First-principles data

- N4RbTaW (Pc): r2SCAN density 5.44 g/cm³, energy above the convex hull of competing phases 19 meV/atom, cohesive energy 5.95 eV atom⁻¹
- AsRhTi (Pnma): r2SCAN density 8.36 g/cm³, energy above the convex hull of competing phases 53 meV/atom, cohesive energy 5.29 eV atom⁻¹, total density of states (TDOS) at EF 0.14 per eV per atom
- 2H-MoSe2: r2SCAN+rVV10 (remark: without LO-TO splitting) highest Γ-point phonon frequency 355 1/cm [observed: MoSe2 (bilayer, P63/mmc): highest zone-centre phonon 354 cm⁻¹ (few layers, 2 layers, 4 K, near-resonant Raman)]
- C2O6PbPd (P-1): B3LYP calculated electronic band gap 3.89 eV
- CaCu4Zn2 (I4/mmm): r2SCAN total magnetic moment per atom 0.00 μB per atom
- AgGaAl6 (P-6m2): PBEsol ρ(300 K) 7.6 μΩ·cm
- ZrSb3 (Im-3m): r2SCAN+rVV10 E_form -0.07 eV atom⁻¹
- TlTi2SbS4 (R-3m): r2SCAN density 5.23 g/cm³, cohesive energy 4.33 eV atom⁻¹, total density of states (TDOS) at EF 0.712 per eV per atom
- Se2Sn (R-3m): HSE06+D3 E_form -0.44 eV atom⁻¹ [observed: Se2Sn (P-3m1): formation enthalpy -124.7 kJ/mol (298 K)]
- Rh3Sn (Pm-3m): linear response in PBEsol electron-phonon coupling constant λ 0.55
- CaGe2Ni2 (I4/mmm): r2SCAN r2SCAN resistivity of a square wire of width 8 nm at 300 K 26.6 μΩ·cm
- spinel Al2CdSe4: at 0 K, the Pockels tensor largest component of the clamped Pockels tensor 0.00 pm/V, maximum ratio of clamped n³r to the dielectric constant in the field direction 0.00 pm/V, clamped (n³r)_max 0.0 pm/V
- KSbO2 (C2/c): r2SCAN E_form -1.65 eV atom⁻¹
- Li2FeNiH6 (Fm-3m), no spin: r2SCAN density 3.38 g/cm³, cohesive energy 2.76 eV atom⁻¹, total density of states (TDOS) at EF 0.414 per eV per atom
- delafossite CuInO2: optB86b-vdW E_form -1.24 eV atom⁻¹
- Au2MgPr (P63/mmc): a learned potential, at 300 K with vibrations, on a structure that the potential relaxed and DFT didn't MLIP atomic volume at 300 K with phonon contributions 22.01 A^3/atom
- BaCoO6Ti2 (Pmmm): r2SCAN+U density 5.14 g/cm³, energy above the convex hull of competing phases 138 meV/atom
- AcBr2F (P63/mmc): r2SCAN+rVV10 density 5.86 g/cm³
- BaCu2Se4Sn (Ama2): r2SCAN density 5.43 g/cm³, energy above the convex hull of competing phases -1 meV/atom, cohesive energy 3.78 eV atom⁻¹ [observed: density 5.501 g/cm³ (orthorhombic, calculated from X-ray cell)]
- CsCl-type RhZn: r2SCAN ρ(300 K) 4.7 μΩ·cm
- BaCdSnAs2 (Cmc21): r2SCAN+rVV10 density 5.67 g/cm³, energy above the convex hull of competing phases 86 meV/atom, cohesive energy 3.28 eV atom⁻¹
- CaLa5PtCu (Amm2): r2SCAN average volume per atom 32.3 A^3/atom
- BeK2O4Si (I-4): r2SCAN static dielectric constant ε0 8.1
- LiPSn (R3m): r2SCAN energy above the convex hull of competing phases 30 meV/atom